compound & symmetry & system & lab value & functional & remark & highest optical phonon frequency at Γ [cm-1] \\
\hline
wurtzite BeO & - & - & highest zone-centre phonon 1097 cm⁻¹ (bromellite, Raman) & PBEsol & without LO-TO splitting & 871 \\
RuCuBi2O6 & R3 & - & - & PBEsol & not the ground state; doubtful: the cell's symmetry or starting geometry may have kept it from a lower structure; without LO-TO splitting & 587 \\
PbCd$_{2}$ZnSe$_{4}$ & No. 6 & -2.4% equibiaxial strain in (001) & - & HSE06 & without LO-TO splitting & 208 \\
ordered Ti$_{3}$Ge$_{0.5}$Si$_{0.5}$ & No. 187 & - & - & PBEsol & without LO-TO splitting & 303 \\
LiLa$_{2}$CuO$_{2}$S$_{2}$ & No. 115 & -0.8% equibiaxial strain in (100) & - & PBEsol & without LO-TO splitting & 485 \\
SrYO$_{4}$ & No. 8 & - & - & r2SCAN & doubtful: a missing or small moment may come from starting with too little spin, or none; without LO-TO splitting & 1027 \\
PbSnSeS & No. 25 & +3% equibiaxial strain in (100) & - & r2SCAN & without LO-TO splitting & 217 \\
BeZn$_{2}$CdTe$_{4}$ & No. 6 & - & - & r2SCAN & without LO-TO splitting & 426 \\
Ca$_{6}$PtAg & No. 38 & - & - & PET-OMAD-S (machine-learned potential) & without LO-TO splitting & 195 \\
NiAs-type BaO & - & uniaxial [1$\bar{1}$00] strain of -2.4% & unstrained BaO (Fm-3m): highest zone-centre phonon 146 cm⁻¹ (infrared TO mode) & r2SCAN & without LO-TO splitting & 436 \\
tetragonal Na$_2$PSe$_4$Tl & I$\bar{4}$2m & - & - & r2SCAN & without LO-TO splitting & 417 \\
Sc2InAl3N6 & P-3m1 & -0.8% biaxial strain in the (0001) plane & - & PBEsol & without LO-TO splitting & 745 \\